Benchmark for Na5Zr2F13 (C2/m)

### Volume
| source | value | notes |
|---|---|---|
| r2SCAN0 | 13.04 Å³/atom | calculated |
| r2SCAN+rVV10 | 12.98 Å³/atom | calculated |
| DFT (r2SCAN) | 13.21 Å³/atom | calculated |
| expt. | 13.34 Å³/atom | diffraction |